Calculated properties

crystal; space group; case; theory; result; observed
tetragonal Mg1 Pb1; P4/mmm; +3.6% (001) biaxial strain; PBE+D3(BJ); "density of states within about 0.2 eV of the Fermi level 0.439 states/eV per atom; mean Fermi velocity 12.31 10⁵ m/s; mean in-plane stress, positive in tension 0.538 GPa"; -
fcc cobalt metal; -; -; r2SCAN meta-GGA; "density of states within about 0.2 eV of the Fermi level 0.676 states/eV per atom; mean Fermi velocity 5.421 10⁵ m/s; spin polarisation near the Fermi level -64.15 %; largest spin moment on one atom 1.960 μB"; Co (cubic close-packed (fcc), nanocrystalline, Fm-3m): ordered moment 1.8 μB (film, 21.6 nm, for Co, 300 K, SQUID magnetometry)
B2 NbRu; -; -; DFT (PBE); "density of states within about 0.2 eV of the Fermi level 1.548 states/eV per atom; mean Fermi velocity 3.414 10⁵ m/s"; -
PtInTl; F-43m; on the lattice of PtInAl; DFT (PBEsol); "density of states within about 0.2 eV of the Fermi level 0.340 states/eV per atom; mean Fermi velocity 12.17 10⁵ m/s"; -
tetragonal Al1 Sc2 Zn1; P4/mmm; -; SCAN; "density of states within about 0.2 eV of the Fermi level 0.568 states/eV per atom; mean Fermi velocity 3.711 10⁵ m/s"; -
Ag3Cu3Sn2; Amm2; +0.8% biaxial strain in the (001) plane; DFT (PBEsol); "density of states within about 0.2 eV of the Fermi level 0.268 states/eV per atom; mean in-plane stress, positive in tension 1.006 GPa"; -
orthorhombic Co3 Ru3 Ta2; Pmmm; -; LAK; density of states within about 0.2 eV of the Fermi level 0.955 states/eV per atom; -
rhombohedral As1 Se1 Te1 Y1; R3m; -; DFT-LDA; "density of states within about 0.2 eV of the Fermi level 0.369 states/eV per atom; mean Fermi velocity 4.099 10⁵ m/s"; -